DFT results

Li5AuO4 (C2/m, monoclinic) was studied in PBEsol (remark: without LO-TO splitting), where its maximum zone-center phonon frequency (no LO-TO splitting) equals 633 cm-1.

Ba3HfZrTiO9 (P3m1, trigonal) ((0001) biaxial strain, ε = +1%) was studied in HSE06 (remark: without LO-TO splitting), where its maximum zone-center phonon frequency (no LO-TO splitting) equals 782 cm-1.

Within r2SCAN, Ga4BP5 (R3m, rhombohedral) (remark: without LO-TO splitting) is found to have a maximum zone-center phonon frequency (no LO-TO splitting) of 724 cm-1.

quartz (SiO2) (P3221, trigonal) (uniaxial [0001] strain of +1.5%) was studied in r2SCAN (remark: without LO-TO splitting), where its maximum zone-center phonon frequency (no LO-TO splitting) equals 1166 cm-1. Experimentally, unstrained SiO2 (P3221) has a highest zone-centre phonon of 1157 cm⁻¹ (1.5 K, infrared reflectivity fit).

PbMgBiH (P4/nmm, tetragonal) (at the lattice parameters of BaMgBiH) was studied in SevenNet-l3i5 (machine-learned potential) (remark: without LO-TO splitting), where its maximum zone-center phonon frequency (no LO-TO splitting) equals 339 cm-1.

Within PET-OMat-S (machine-learned potential), TiRu2Al3 (P4/mmm, tetragonal) (remark: without LO-TO splitting) is found to have a maximum zone-center phonon frequency (no LO-TO splitting) of 356 cm-1.

FrRbAg2Te2 (P-3m1, trigonal) was studied in HSE06 (remark: without LO-TO splitting), where its maximum zone-center phonon frequency (no LO-TO splitting) equals 127 cm-1.

Rh3PtAl4 (Pmmm) was studied in PBEsol (remark: without LO-TO splitting), where its maximum zone-center phonon frequency (no LO-TO splitting) equals 336 cm-1.

Within EAM (force field), Ti3Co2Cu3 (P-62m, hexagonal) (remark: without LO-TO splitting) is found to have a maximum zone-center phonon frequency (no LO-TO splitting) of 322 cm-1.

Within MACE-MPA-0 (machine-learned potential), Hg2ZnSSe2 (Imm2, orthorhombic) (at the lattice parameters of Cd2ZnSSe2) (remark: without LO-TO splitting) is found to have a maximum zone-center phonon frequency (no LO-TO splitting) of 242 cm-1.

Within PET-OMat-S (machine-learned potential), half-Heusler ZrCoAs ((001) biaxial strain, ε = +1.2%) (remark: without LO-TO splitting) is found to have a maximum zone-center phonon frequency (no LO-TO splitting) of 241 cm-1.

Within MACE-MPA-0 (machine-learned potential), TaMn4Ru (F-43m, cubic) ((111) biaxial strain, ε = -1%) (remark: without LO-TO splitting) is found to have a maximum zone-center phonon frequency (no LO-TO splitting) of 164 cm-1.